{"formula": "Ga5In2P3Sb4", "sg": "R3m, rhombohedral", "xc": "LDA", "remark": "doubtful: it includes the strain energy of another functional's geometry", "formation energy from the elements [eV/atom]": -0.18}
{"formula": "Zn4S3Te", "sg": "R3m", "case": "-4.5% uniaxial strain along [0001]", "xc": "PBE0", "lowest optical phonon frequency at Γ (imaginary shown as negative) [cm⁻¹]": 40.77}
{"formula": "In2SnPd", "sg": "Cmmm, orthorhombic", "xc": "HSE06", "lowest optical phonon frequency at Γ (imaginary shown as negative) [cm⁻¹]": -46.10}
{"formula": "Pd2YMg", "sg": "P4/mmm, tetragonal", "xc": "HSEsol", "V/N [Å³ per atom]": 18.3}
{"formula": "Sn2GeSi5", "sg": "Pmm2, orthorhombic", "xc": "HISS", "effective mass of electrons [m0]": 0.27}
{"formula": "Ca6S5Se", "sg": "C2/m, monoclinic", "case": "under uniaxial strain of -1% in the [100] direction", "xc": "MACE-MPA-0 (machine-learned potential)", "V/N [Å³ per atom]": 23.8}
{"formula": "Ti2TaVMn", "sg": "Fmm2", "xc": "MACE-MPA-0 (machine-learned potential)", "V/N [Å³ per atom]": 14.9}
{"formula": "SnAuNi3Ag", "sg": "R3m, rhombohedral", "xc": "PET-OMat-S (machine-learned potential)", "formation energy from the elements [eV/atom]": 0.06}
{"formula": "PtNaPS4", "sg": "I4/mcm, tetragonal", "xc": "WC", "V/N [Å³ per atom]": 22.5}
{"formula": "As2SnSe5", "sg": "P1, triclinic", "case": "fixed Sb2SnSe5 cell", "xc": "HSE06+D3(BJ)", "calculated Eg [eV]": 1.68}
{"formula": "SnIn2MgO6", "sg": "R3, rhombohedral", "case": "under uniaxial strain of +1% in the [1-100] direction", "xc": "PBEsol", "calculated minimum vertical band gap [eV]": 1.823}
{"formula": "Al2Co2Si", "sg": "C2/m, monoclinic", "xc": "PET-OMat-S (machine-learned potential)", "V/N [Å³ per atom]": 13.0}
{"formula": "Bi2O2Te", "sg": "I4/mmm", "xc": "PBEsol", "remark": "without LO-TO splitting", "highest Γ-point phonon frequency [cm⁻¹]": 394}
{"formula": "1T-NbTe2", "case": "uniaxially strained by +2.25% along [11-20], zero transverse strain", "xc": "HSE06+D3(BJ)", "calculated Eg [eV]": 0.00, "expt.": "unstrained NbTe2 (C2/m): band gap = 0 eV (a metal, no gap)"}
{"formula": "InScS3", "sg": "P21/m, monoclinic", "xc": "r2SCAN+rVV10", "calculated Eg [eV]": 2.01}
{"formula": "K2RbCsCl4", "sg": "P2/m, monoclinic", "xc": "BEEF-vdW", "modulus of rigidity (Hill average) [GPa]": 7.95, "Young's modulus (Voigt–Reuss–Hill average) [GPa]": 20.24, "Poisson's ratio νH in the Hill approximation": 0.272, "isotropic aggregate VP [km s⁻¹]": 3.235, "transverse sound velocity vt of the polycrystalline aggregate [km s⁻¹]": 1.810}